| Formula | Symmetry | System | Method | Volume [Å³ per atom] | experiment |
|---|---|---|---|---|---|
| PbMg2Zn2SeTe4 | Cm, No. 8 | - | DFT-PBEsol | 30.2 | - |
| AuCoO2 | P63/mmc, No. 194 | uniaxial strain ∥ [0001]: -2.25% | DFT (r2SCAN) | 10.9 | - |
| Ar | Fm-3m | at 4 GPa | rVV10 | 25.6 | - |
| K2AgAuCl5F | Fmm2, No. 42 | - | hybrid DFT (HSE06) | 27.6 | - |
| CuCN2 | R-3m, No. 166 | - | MACE-MPA-0 (machine-learned potential) | 10.2 | CuCN2 (Cmcm): volume = 10.86 Å³/atom (diffraction) |
| Co4Ga3Al | R-3m, No. 166 | - | hybrid DFT (HSE06) | 11.3 | - |
| UReB3 | P63/mmc, No. 194 | ε_biax = +2.4% in the (0001) plane | r2SCAN+SOC | 11.8 | unstrained UReB3 (P63/mmc): volume = 11.40 Å³/atom (diffraction) |
| MnNi5 | Cmmm, No. 65 | - | DFT-PBEsol | 10.7 | - |
| Hf4C2AsSe | P-6m2, No. 187 | ε_biax = -0.75% in the (0001) plane | SevenNet-0 (machine-learned potential) | 15.8 | - |
| PdNiGe2 | P21/m, No. 11 | - | DFT (r2SCAN) | 14.7 | - |
| Zn3SnSe4 | I-42m | - | DFT (r2SCAN) | 26.0 | - |
| CrPd9Au2 | P4/mmm, No. 123 | - | DFT-PBEsol | 14.8 | - |
| WMo3S6Se2 | Imm2 | at 2 GPa | rev-vdW-DF2 | 17.9 | - |
| Cu3AsS4 | P-43m, No. 215 | uniaxial strain ∥ [001]: +2% | MACE-MPA-0 (machine-learned potential) | 18.8 | unstrained Cu3AsS4 (Pmn21): volume = 18.27 Å³/atom (diffraction) |
| Ti3Si5Ge | C2, No. 5 | uniaxial strain ∥ [100]: -1.5% | hybrid DFT (HSE06) | 14.0 | - |
| Li2MgSn | F-43m | - | DFT-PBEsol | 19.1 | - |
| SrSnO3 | Imma, No. 74 | uniaxial strain ∥ [010]: +1.2% | PBEsol+D3(BJ) | 13.4 | unstrained SrSnO3 (Pnma): volume = 13.13 Å³/atom (diffraction) |
| MnCo3Ni2 | Amm2, No. 38 | - | PET-OMat-S (machine-learned potential) | 10.8 | - |
| wurtzite ZnTe | P63mc | - | hybrid DFT (HSE06) | 29.0 | volume = 27.59 Å³/atom (diffraction) |
| BaCuSO | Pmmm | +0.75% uniaxial strain along [001] | hybrid DFT (HSE06) | 20.2 | - |
| La2ScAlO6 | C2/m | - | SevenNet-l3i5 (machine-learned potential) | 12.3 | - |
| Cs8SeSTe2 | P2/m | - | DFT-PBEsol | 50.9 | - |
| Sr2Al2O5 | P4/mmm, No. 123 | - | CHGNet 0.3.0 (machine-learned potential) | 12.3 | - |
| BaCaPd2Si2 | P4mm, No. 99 | - | MACE-MPA-0 (machine-learned potential) | 23.5 | - |